DFT results

We ran r²SCAN on Lu2Be2SiO7 (space group P-42_1m) and found that its self-trapping energy of the hole polaron is 0.90 eV, its separation between the STH level and the top of the valence band is 2.27 eV and its O-site self-trapped hole (STH) level above the valence band edge is 2.27 eV.
We ran r²SCAN on the (110) facet of YZrCN (space group P4/mmm) and found that its surface energy is 1.32 J/m2.
We ran r²SCAN on the (103) facet of YNi2Si2 (space group I4/mmm) (no spin) and found that its E_vac − E_F is 4.13 eV.
When K3NdV2O8 (space group P2_1/m) is calculated with r²SCAN (remark: 4f moments left out), the magnetization M is 0.00 μB/atom.
We ran r²SCAN+U on CuVO3 (space group Pnma) and found that its D_calc is 4.26 g/cm³ and its E_compound − E_competing phases is 76 meV per atom.
We ran r²SCAN+rVV10 on Li2Ru4Ga3 (space group I4/mmm) and found that its max. atomic moment is 1.07 Bohr magnetons, its magnetic polarization J is 0.00 T, its absolute DOS spin polarization at E_F is 0.00 % and its energy of the lowest non-ferromagnetic order relative to the ferromagnetic state is -15 meV per magnetic atom.
We ran r²SCAN on Co2Pt3 (space group I4/mmm) and found that its elastic shear modulus is 99 GPa and its Young's modulus is 260 GPa.
We ran r²SCAN on Sc3CO2 (space group C2/c) and found that its average volume per atom is 11.6 A^3/atom.
We ran r²SCAN on Y2HfS5 (space group Pbam) and found that its heat of formation is -2.13 eV atom⁻¹.
We ran r²SCAN on LuNi4Sn (space group F-43m) and found that its D_calc is 10.56 g/cm³, its atomization energy per atom is 4.73 eV atom⁻¹ and its electronic density of states at the Fermi level N(E_F) is 0.695 per eV per atom.
We ran r²SCAN on Ta3SnC2 (space group P6_3/mmc) and found that its D_calc is 13.54 g/cm³, its E_compound − E_competing phases is 120 meV per atom, its atomization energy per atom is 7.53 eV atom⁻¹ and its electronic density of states at the Fermi level N(E_F) is 0.36 per eV per atom.
We ran r²SCAN on Sc2Si2O7 (space group P4_32_12) and found that its heat of formation is -3.41 eV atom⁻¹.
We ran r²SCAN on BeIn2SiS4 (space group P-1) and found that its computed min. direct gap is 1.63 eV.
When CuHfRuNb7O21 (space group P1) is calculated with r²SCAN, the computed band gap E_g is 0.89 eV.
When a phosphorus-on-sulfur substitution in wurtzite-kesterite Ag2ZnSiS4 is calculated with the study of a defect (r²SCAN, against HSE06's band edges), the defect formation energy E_f (E_F at midgap, most favorable chemical potentials) is 1.05 eV.
We ran r²SCAN+rVV10 on CuHgAlTe3 (space group C2221) and found that its heat of formation is -0.31 eV atom⁻¹.
When Tl4Sr8Nb11ReO40 (space group P4) is calculated with r²SCAN, the average volume per atom is 14.6 A^3/atom.
We ran r²SCAN+rVV10 on InGa2AlO6 (space group C2/c) and found that its elastic shear modulus is 79 GPa and its Young's modulus is 207 GPa.
We ran r²SCAN on InSi2N3 (space group Cmc2_1) and found that its magnetization M is 0.00 μB/atom.
Experimentally, Sc2O3 (Ia-3) has a band gap of 6.3 eV. We ran HSE06 on bixbyite Sc2O3 and found that its computed band gap E_g is 5.70 eV.
We ran r²SCAN+rVV10 on the (001) facet of KNb2W13Bi2 (space group P4/nmm) and found that its E_vac − E_F is 2.79 eV.
When Pb5Ga6O14 (space group Cmc2_1) is calculated with r²SCAN, the average volume per atom is 15.3 A^3/atom.
We ran r²SCAN+rVV10 on AgAlI4 (space group Pnma) and found that its magnetization M is 0.00 μB/atom.
We ran PBEsol on ZnUO4 (space group R-3m) and found that its magnetization M is 0.00 μB/atom.
We ran r²SCAN on Ti6NbV7S26 (space group P-3) and found that its heat of formation is -1.28 eV atom⁻¹.
We ran r²SCAN+rVV10 on Cu2GaAlSe2S2 (space group C2) and found that its bulk modulus B is 82 GPa.
When the (001) surface of AlNbTe (space group P4/nmm) (slab: large) is calculated with r²SCAN, the Cl adsorption energy (r2SCAN) is -0.36 eV.
We ran an estimate of Ce³⁺'s light (r²SCAN+U ΔSCF and a learned potential's force constants) on SrAl2S4 (space group C2/c) and found that its Ce(III) luminescence Stokes shift (est.) is 0.15 eV and its predicted full width at half maximum of each of the two Ce³⁺ emission sub-bands at 300 K is 155 meV.
We ran r²SCAN on TiW4 (space group I4/mmm) and found that its magnetization M is 0.00 μB/atom.
We ran r²SCANh on BaCeTiN3 (space group P2_1/c) and found that its average volume per atom is 17.4 A^3/atom.
When TaW2Mo (space group Pmma) is calculated with r²SCAN, the elastic shear modulus is 128 GPa and the Young's modulus is 333 GPa.
In experiments on Y4MnS7 (monoclinic, Y5S7 type, C2/m), the density is 3.89 g/cm³ (directly measured density). When Y4MnS7 (space group Cm) is calculated with r²SCAN, the D_calc is 3.99 g/cm³, the E_compound − E_competing phases is 34 meV per atom and the atomization energy per atom is 5.53 eV atom⁻¹.